Simulation summary

transition-state theory on rev-vdW-DF2 on r2SCAN+rVV10 geometries predicts that one HF molecule in OSG (SiCOH) with two methyl groups per three Si atoms (modeled as Si27C18O45H54) (remark: not checked against measurements; the glass is a bond-switching model; uncertain by an order of magnitude or more; a real film may be far more permeable; in some cells what the saddle joins is unconfirmed, or a lower path may be missing, or the top is approximate, as no saddle converged, or the gas only turns or shifts at the saddle, or one of the path's saddles is unconfirmed, so the barrier may be too low) has a log10 of the permeability in mol/(m s Pa) (dilute gas, 200 °C, median over 5 cells) of -12.1 and a log10 of the permeability in mol/(m s Pa) (dilute gas, 400 °C, median over 5 cells) of -12.4.

CCSD(T)//PBE0-D3(BJ) predicts that the gas-phase reaction SiMe3(NHEt) → SiMe3 + NHEt (remark: not checked against measurements) has a bond dissociation enthalpy at 298 K of 425.8 kJ/mol.

HSE06 hybrid DFT predicts that Lu-Nb co-doped m-Hf0.5Zr0.5O2 (P21/c), 12.5 cat% Lu and 12.5 cat% Nb (fully relaxed, single Hf12Zr12Lu4Nb4O64 SQS) has a mean static permittivity (at fixed strain) of 19.5, a lowest principal static permittivity (at fixed strain) of 16.0, a middle principal static permittivity (at fixed strain) of 20.1 and a highest principal static permittivity (at fixed strain) of 22.3.

r2SCAN+rVV10 gives B2 nickel monoaluminide a change in relaxed volume from rev-vdW-DF2's of -2.4 %.

r2SCAN-D4//ωB97X-D3(BJ) predicts that the gas-phase DEA channel Zr(SiH3)4 + e⁻ → Zr(SiH3)3⁻ + SiH3 (remark: not checked against measurements) has a thermochemical threshold energy at 0 K of 0.16 eV.

RPBE predicts that LaAu (#63) (a < c < b) has a lattice constant a of 4.051 Å, a lattice constant b of 11.653 Å and a lattice constant c of 4.910 Å. In the lab, it shows a = 3.95, b = 11.2, c = 4.78 Å (on the paper's own axes).

optB88-vdW//rev-vdW-DF2 predicts that O-precovered Rh(111) (9.9 O per nm²) with adsorbed O2 (supercell area of 1.01 nm²) (remark: the same calculation in rev-vdW-DF2 missed its lab check on clean surfaces; the layer rearranges into a higher form than its reference, and a lower one may exist; the search may have missed a lower arrangement of the layer) has an adsorption energy (negative if bound) of -0.43 eV.

r2SCAN meta-GGA predicts that Mo on Hf's site in monoclinic HfO2 (P21/c) (net spin 1 μB at charge -3 and 0 μB at charge -4, in a metastable form at charge -3) (remark: one charge is never the lowest (negative U); one charge would lose its carrier to a band) has a mass-weighted displacement ΔQ between the charge states (-3/-4) of 2.78 amu^½ Å and a largest displacement of an atom between the charge states (-3/-4) of 0.22 Å.

ωB97M-V//ωB97X-D3(BJ) gives gaseous SnH2(PH3) (name: dihydrido(phosphine)tin) a Sn 5p share of the extra electron's orbital in the fragmented anion of 99 % and a root-mean-square radius of the extra electron's orbital in the fragmented anion of 2.2 Å.

ωB97M-V/C-PCM//B3LYP-D4 gives the aqueous cleavage of the Si-H bond of Si(OSiH3)3-H (a cluster model of silicon's native oxide) by HF with acetic acid (3 extra explicit H2O, [preassociated etchant] = 1 M, associative mechanism) (remark: this method missed its lab check; the change with temperature is unreliable) a log10 of the Eyring rate per bond in s⁻¹ (80 °C, 1 mol/L of preassociated etchant) of -2.8.

rev-vdW-DF2 gives the reaction Ru(CH2CHCH2)2* + O* → Ru(CH2CHCH2)(CH2CHCH)* + OH* on Ru(0001) (remark: this method puts whole depositions too far uphill) a reaction energy (each species adsorbed separately) of 0.17 eV.

r2SCAN+rVV10//rev-vdW-DF2 gives the elementary step *MoO2Cl → *MoOCl + *O on tetragonal-phase MoSi2(110) with mixed Mo/Si termination (remark: this method puts whole depositions too far uphill) a reaction energy (each species adsorbed separately) of -0.49 eV.

transition-state theory on ωB97M-V//PBE0-D3(BJ) gives the gas-phase reaction SeH(iPr) → SeH2 + propene (remark: not checked against measurements) a log10 of the high-pressure rate constant in s⁻¹ (200 °C) of -14.2, a log10 of the high-pressure rate constant in s⁻¹ (300 °C) of -9.3 and a log10 of the high-pressure rate constant in s⁻¹ (400 °C) of -5.9.

transition-state theory on rev-vdW-DF2//r2SCAN+rVV10 (no better than guessing on published processes) predicts that the initial uptake of HfCl4 after the inhibitor trimethylamine (100 Pa; a layer with a one-molecule gap in each cell wherever it stays) on bare Ru(0001) versus amorphous HfO2 with 6.7 OH per nm² (precursor at 10 Pa) (remark: this method missed its lab check on sticking probabilities; first steps on ideal surfaces, not a film's selectivity; one patch of a glass that a learned potential made; this approach missed its lab check on selectivity; uptake on HfO2 may be too high; uptake on Ru(0001) may be too high) has a log10 of the uptake rate on Ru(0001) over that on HfO2 (150 °C) of 0.0 and a log10 of the uptake rate on Ru(0001) over that on HfO2 (250 °C) of 0.0.

r2SCAN meta-GGA gives Si on Al's site next to a vacancy of N in wurtzite AlN (P63mc) (in its lowest form at each charge) (remark: not checked against measurements) a relaxation volume (charge 0) of -2.1 Å³, a slope of the formation energy with tensile biaxial strain in the (001) plane (charge 0) of 260 meV/% and a slope of the formation energy with tensile strain under uniaxial stress along [100] (charge 0) of 93 meV/%.

PBEsol at r2SCAN's lattice gives a vacancy of C next to interstitial H in 4H-SiC (P63mc) (4H polytype, charge -1, C1 symmetry) a mean distance from H to 2 Si neighbours (for the defect's H, 96-site cell) of 1.630 Å.

B2GP-PLYP-D3(BJ)//ωB97X-D3(BJ) predicts that the gas-phase dissociative electron attachment e⁻ + TaMeCl4 → TaCl4⁻ + CH3 (remark: not checked against measurements; a ground state's spin is unsure) has a thermochemical threshold energy at 0 K of 0.64 eV.

ωB97M-V//ωB97X-D3(BJ) gives the metathesis reaction In(CH3)3 + SiH2I2 → In(CH3)2I + SiH2ICH3 in the gas phase (remark: not checked against measurements) a reaction enthalpy at 298 K of -114.2 kJ/mol, a Gibbs energy of reaction at 100 °C and 1 bar of -112.1 kJ/mol, a Gibbs energy of reaction at 200 °C and 1 bar of -111.8 kJ/mol, a Gibbs energy of reaction at 300 °C and 1 bar of -111.6 kJ/mol and a Gibbs energy of reaction at 400 °C and 1 bar of -111.4 kJ/mol.

transition-state theory with Eckart tunneling on ωB97M-V//ωB97X-D3(BJ) predicts that SiH(CH3)3 + Si2H6 → CH3SiH(CH3)SiH3 + SiH3CH3 (silylation, gas phase) (remark: not checked against measurements) has a log10 of the rate constant in cm³ molecule⁻¹ s⁻¹ (100 °C, high-pressure limit) of -63.9, a log10 of the rate constant in cm³ molecule⁻¹ s⁻¹ (200 °C, high-pressure limit) of -53.5, a log10 of the rate constant in cm³ molecule⁻¹ s⁻¹ (300 °C, high-pressure limit) of -46.8 and a log10 of the rate constant in cm³ molecule⁻¹ s⁻¹ (400 °C, high-pressure limit) of -42.0.

LAK on r2SCAN geometries predicts that an In atom (bonded to 5 O; to 6 O without the defect; 3.82 Å from the defect) at an O vacancy (charge +2; the missing O was bonded to 2 In, 1 Ga and 1 Zn; nearest metals Zn at 2.0 Å, In at 2.3 Å, In at 2.4 Å, Ga at 2.5 Å and Ga at 2.7 Å) in amorphous InGaZnO_x (In/Ga/Zn molar ratio 4/2/3) (remark: such values missed their lab check, which had only other elements; a learned potential made the glass) has a quadrupole coupling C_Q of ¹¹⁵In of 266 MHz.

r2SCAN meta-GGA gives Re on Sc's site in Al3Sc (Pm-3m) (remark: not checked against measurements) a formation energy relative to that of Re's most stable site (extreme Al-rich limit, where a native defect costs no energy) of 0.00 eV, a formation energy relative to that of Re's most stable site (extreme Sc-rich limit, where a native defect costs no energy) of 2.92 eV and a formation energy relative to that of Re's most stable site (chemical potentials midway between their two extremes) of 1.19 eV.

HSE06-D3(BJ)//r2SCAN+rVV10 predicts that the reaction Al* + 3 F* + 3 SiCl4(g) → Al vacancy + AlCl3(g) + 3 SiFCl3(g) at a top Al atom (originally bonded to 5 F) on amorphous form of AlF3 (1.39 nm² supercell) (remark: r2SCAN+rVV10 missed its lab check on which materials etch; one site of one small amorphous model) has an overall reaction energy per atom removed of 3.09 eV.

r2SCAN meta-GGA predicts that an In atom (neighbours O at 2.14, 2.24, 2.25, 2.28, 2.28 and 2.30 Å; nearest metal In at 3.33 Å; 5.19 Å from the defect) at an O vacancy holding one H (charge 0; as H on metal; the missing O was bonded to 2 Ga and 1 Zn; nearest metals Ga at 1.8 Å, Ga at 1.9 Å, Zn at 2.6 Å, Ga at 3.5 Å and Zn at 3.6 Å) in amorphous InGaZnO_x (In/Ga/Zn molar ratio 1/3/2) (remark: a learned potential made the glass; this form is never the stable one in HSE06) has a net s spin on the atom (in its PAW sphere) of 0.002 electrons, a net p spin on the atom (in its PAW sphere) of 0.000 electrons and a net d spin on the atom (in its PAW sphere) of 0.000 electrons.

ωB97M-V//r2SCAN+rVV10 gives the etch step (*N)2(*NH)SiF + CH2F2(g) → (*N)2SiF2 + *NH(CH2F) (CH2F2 breaking the Si-N back bond (to *NH)) on β-Si3N4(0001) with 6.0 NH2 and 6.0 NH per nm² (1.50 nm² cell) (remark: not checked against measurements) an adsorption energy before reaction (negative if bound) of -0.29 eV.